PBE run on RuCoSi2 in P21 finished: density of electronic states g(E) within roughly 0.2 eV on either side of the Fermi level = 0.468 states/eV per atom, DOS spin polarization near E_F = -16.90 %, maximum atom-resolved spin moment = 0.688 μ_B
PBE run on Ag₂Cd in Immm, no. 71, (0 1 0) facet, 8.3 Å film finished: electron work function = 4.10 eV
LAK run on Zn₂SSe in R3m, no. 160, neutral vacant Zn site (next to 1 S and 3 Se), 28-atom cell, from the pure elements (remark: doubtful: it includes the strain energy of another functional's geometry) finished: formation energy E_f = 3.76 eV
GFN1-xTB (tight binding) run on Sn2CSi9 in P3 finished: arithmetic mean of the Voigt and Reuss shear moduli = 43.61 GPa, Young's modulus (Voigt–Reuss–Hill average) = 114.1 GPa, elastic stiffness constant C11 = 161.4 GPa, elastic stiffness constant C12 = 71.85 GPa, elastic stiffness constant C13 = 58.25 GPa, elastic stiffness constant C33 = 195.7 GPa
PBEsol run on Rh₂Sn in Pnma, no. 62, (0 1 0) facet, 8.4 Å film finished: calculated E_g = 0.00 eV
r2SCAN+rVV10 run on Ti₃CN₂ in I4/mmm, no. 139, (0 0 1) facet, 19.1 Å film finished: electron work function = 3.00 eV
PBEsol run on wurtzite aluminum nitride, (10-10) facet, 13.5 Å film finished: E_surf = 2.31 J m-2
LDA run on LiMg₂Ag₃ in P-3m1, no. 164 finished: ΔE_f = -0.26 eV/atom
r2SCAN run on Cd₂HgS₂Te in P3m1, no. 156, (11-20) facet, 8.6 Å film finished: E_surf = 0.23 J m-2
PBEsol run on Cu2As in P4/nmm, P substituting for As, 25% P finished: density of electronic states g(E) within roughly 0.4 eV on either side of the Fermi level = 0.322 states/eV per atom
LDA run on MgPb₃O₄ in I4mm, no. 107 finished: volume = 18.0 Å3/atom
r2SCAN run on Ga2NAs in R3m, (11-20) surface, 3.6 Å film finished: IP = 5.70 eV
PET-MAD-S 1.6 (machine-learned potential) run on PtBi2 in I4/mmm, (100) surface, 6.8 Å film finished: E_surf = 0.50 J m-2
PBE+D3(BJ) run on GeCr₂SiTe₆ in R3, no. 146 finished: unit-cell parameter a = 6.790 angstrom, cell length c = 19.88 angstrom, density ρ = 6.090 g cm⁻³, mean nearest-neighbor separation = 2.553 angstrom, average spacing between neighboring layers = 6.626 angstrom
LDA run on TiWC2 in R-3m, (11-20) surface, 6.0 Å film finished: electron work function = 4.50 eV
PBEsol run on TiSi in Cmmm, neutral Si-on-Ti antisite, under +0.8% of biaxial strain in the (010) plane, 32-atom cell finished: density of electronic states g(E) within roughly 0.4 eV on either side of the Fermi level = 0.608 states/eV per atom
BLYP run on TiNbO₄ in I-4m2, no. 119, (1 0 0) facet, 7.8 Å film finished: density of electronic states g(E) within roughly 0.2 eV on either side of the Fermi level = 0.179 states/eV per atom
PBE run on Zr₂Si₃Ge₅ in I-4m2, no. 119 finished: density of electronic states g(E) within roughly 0.4 eV on either side of the Fermi level = 0.523 states/eV per atom
HSE06@PBE run on WSeTe in P-3m1, no. 164, 2D form, 2 layers finished: IP = 5.36 eV
PET-OMat-S+D3(BJ) (machine-learned potential) run on alpha-alumina, (0001) facet, 8.8 Å film finished: E_surf = 2.05 J m-2 [experimental value: Al2O3 (R-3c): mean surface energy = 1 J/m² (from equilibrium with liquid nickel, sessile drop)]
PBEsol run on face-centered cubic iridium, neutral Ir vacancy, 36-atom cell, from the pure elements finished: formation energy E_f = 1.92 eV [experimental value: Ir (Fm-3m): vacancy formation energy = 1.97 eV]
PBE run on TiAl3-type NbGa₃, (1 0 0) facet, 3.8 Å film finished: density of electronic states g(E) within roughly 0.2 eV on either side of the Fermi level = 0.841 states/eV per atom
r2SCAN run on LaNiBP in P4/nmm, no. 129 finished: ΔE_f = -0.80 eV/atom
r2SCAN+D4 run on stishovite (silica) finished: calculated E_g^dir = 6.483 eV [experimental value: optical gap = 8.75 eV (single crystal, 290 K, optical absorption threshold)]